First-principles data

AlBAsSb (Pmm2), +1% isotropic strain within the (001) plane; SCAN; DOS within ~0.2 eV of EF 0.034 states/eV per atom; strain energy per atom 1.906 meV per atom; average of the two in-plane principal stresses (tension taken as positive) 1.468 GPa
vanadium titanium selenide (VTi2Se6) (R-3), fixed SnTi2Se6 cell; r²SCAN+D3(BJ)-ATM; magnetization M 0.14 μB per atom
NiCu2Ag2 intermetallic (Cm); SCAN (remark: doubtful: it includes the strain energy of another functional's geometry); formation enthalpy 0.18 eV/atom
HfAuAl intermetallic (F-43m); PET-OMAD-S (machine-learned potential); cell volume per atom 20.1 Å^3/atom
V2TiSi2C5 (P3m1); PET-MAD-S 1.6 (machine-learned potential); formation enthalpy -0.17 eV/atom
Ta2Si3C4Ge (I-4m2), -1.5% isotropic strain within the (110) plane; MS-PBEl; DOS within ~0.2 eV of EF 0.516 states/eV per atom; strain energy per atom 4.494 meV per atom; average of the two in-plane principal stresses (tension taken as positive) -3.388 GPa
Pb3GeS3Se (R3m); HISS; calculated band gap 0.94 eV
ZnCu2SiS2Te2 (Fmm2); DFT-LDA; Hill-averaged shear modulus GH 31.31 GPa; Young's modulus E in the Hill approximation 82.52 GPa; ν_VRH 0.318; longitudinal sound speed in the polycrystalline material 4.698 km/s; polycrystalline transverse sound velocity 2.429 km/s; θD from elastic constants 292.9 K
chalcopyrite SnCdAs2; PET-OMat-S (machine-learned potential); cell volume per atom 29.6 Å^3/atom
AlPS4 (I222); r²SCAN0; calculated band gap 4.54 eV
NiAs-type ScTe (P63/mmc), -1% biaxial strain in the (11-20) plane; HISS; cell volume per atom 25.1 Å^3/atom
Ca2AgIn intermetallic (Fm-3m); rev-vdW-DF2; lowest zone-center optical phonon frequency (negative if imaginary) 58.76 cm-1
SrP (Immm); r2SCAN meta-GGA; calculated lowest direct band-gap energy E_dir 0.740 eV
SnTiS2Se2 (Pm); rVV10; lowest zone-center optical phonon frequency (negative if imaginary) 64.75 cm-1
Ga3AlN2P2 (Cmm2); PET-OMAD-S (machine-learned potential); cell volume per atom 15.2 Å^3/atom
Na3Tl2InO6 (C2/m); r2SCAN meta-GGA; average distance from the Na site to its 6 nearest neighbors 2.450 Å
cesium rubidium strontium phosphide (CsRbSr2P2) (P4mm); GGA-PBEsol; bulk modulus B 21 GPa
B33 TiNi, -1% isotropic strain within the (001) plane; r²SCAN+rVV10; DOS within ~0.2 eV of EF 0.484 states/eV per atom; Fermi-surface average of vF 2.603 10⁵ m/s; strain energy per atom 1.544 meV per atom; average of the two in-plane principal stresses (tension taken as positive) -2.074 GPa
lanthanum silver oxide (La2Ag2O5) (C2/m), -4.5% isotropic strain within the (100) plane; HSE06 hybrid DFT; cell volume per atom 14.5 Å^3/atom
lithium lanthanum bismuth telluride (Li2LaBiTe4) (P2/m); SCAN; calculated lowest direct band-gap energy E_dir 1.583 eV
strontium tin fluoride (SrSnF6) (P312), sheared by +3.6% between the [11-20] and [1-100] axes; WC; calculated lowest direct band-gap energy E_dir 5.186 eV
AlBAs2 (P-4m2), [001] axis strained uniaxially by -1.6%; GGA-PBEsol; strain energy per atom 2.194 meV per atom; uniaxial stress (tension positive) -2.374 GPa
CsSbBr6 (R-3), fixed CsSbCl6 cell; MGGAC; calculated band gap 1.65 eV
rubidium gallium scandium oxide (Rb2GaScO4) (P2/m); MACE-MPA-0 (machine-learned potential); formation enthalpy -2.21 eV/atom
Hf2RuCu intermetallic (Fm-3m); DFT-LDA; DOS within ~0.2 eV of EF 0.728 states/eV per atom; Fermi-surface average of vF 3.892 10⁵ m/s
lithium oxide (LiO) (C2/m); PBE0; calculated lowest direct band-gap energy E_dir 5.852 eV [experiment: LiO (P63/mmc): optical gap = 3.0 eV (powder, 295 K, UV/Vis diffuse reflectance)]
VPd3 (Pm-3m), +2.25% uniaxial strain along [111]; GGA-PBEsol (remark: not the ground state); DOS within ~0.2 eV of EF 1.157 states/eV per atom; Fermi-surface average of vF 2.179 10⁵ m/s; spin polarization near the Fermi level 89.45 %; highest spin moment of any atom 1.329 Bohr magnetons; strain energy per atom 6.764 meV per atom; uniaxial stress (tension positive) 6.680 GPa
Ta5Ge (Cmmm), on the lattice of Ta5Sn; r²SCAN+SOC; DOS within ~0.2 eV of EF 0.665 states/eV per atom
YPt2Zn intermetallic (P4/mmm); PET-OMat-S (machine-learned potential) (remark: without LO-TO splitting); highest-frequency Γ mode without LO–TO splitting 197 cm-1
copper niobium oxide (CuNbO3) (C2/m), +2% isotropic strain within the (001) plane; r2SCAN meta-GGA; strain energy per atom 3.454 meV per atom; average of the two in-plane principal stresses (tension taken as positive) 1.992 GPa
In4PNSb2 (Amm2); DFT-LDA; cell volume per atom 26.0 Å^3/atom
TiAl3-type Ni3Ta, -2.4% isotropic strain within the (001) plane; GGA-PBEsol (remark: without LO-TO splitting); highest-frequency Γ mode without LO–TO splitting 278 cm-1